Computed values

According to SevenNet-l3i5 (machine-learned potential), ZrTiSi2 [Pmn21] has a cell volume per atom of 16 Å³/atom.
At the r²SCAN level, LaPdGe₂Si [I4mm] shows a bulk resistivity at room temperature of 18 μΩ cm.
According to GGA-PBEsol, ScCdNi₄ [F4̄3m] (under uniaxial strain of -2% in the [001] direction) has a D(E) averaged from about 0.2 eV below to about 0.2 eV above EF of 0.682 states/eV per atom, an E(ε) − E(0) of 2.891 meV/atom and a uniaxial normal stress (compression negative) of -3.591 GPa.
Measurements on unstrained VO2 (low-temperature phase, P21/c) find a highest zone-centre phonon of 710 cm⁻¹ (infrared-active, E perpendicular to a_m, infrared spectroscopy). According to PET-OMat-S (machine-learned potential), paramontroseite vanadium dioxide [Pnma] (+1.8% shear deformation between [001] and [100]) (remark: doubtful: it relaxed to a cell whose proportions differ from the given one's by over 8%; without LO-TO splitting) has a top zone-centre optical mode of 786 cm^-1.
According to BEEF-vdW, GaAl₂As₂Sb [Imm2] (+3.6% biaxial strain in (010), no Poisson relaxation) has an E(ε) − E(0) of 26.94 meV/atom and a mean biaxial stress (tension positive) of 4.320 GPa.
As measured, FePt (P4/mmm) has an ordered moment of 2.8 μB (for Fe). According to LDA (VWN), FePt [P4/nmm] has a D(E) averaged from about 0.2 eV below to about 0.2 eV above EF of 0.911 states/eV per atom, an average electron speed at the Fermi level of 3.512 10⁵ m/s, a spin polarisation of the electronic states near the Fermi level of -21.33 % and a maximum spin magnetic moment on a single atom of 2.740 μ_B.
At the r2SCAN0 level, YSc₃O₈ [Cm] (+1.6% biaxial strain in (010), no Poisson relaxation) shows a calculated bandgap of 6.3 eV.
According to OFR2, Pd₅Sn [C2/m] ((010)-plane biaxial strain: +3%) has a D(E) averaged from about 0.2 eV below to about 0.2 eV above EF of 0.737 states/eV per atom.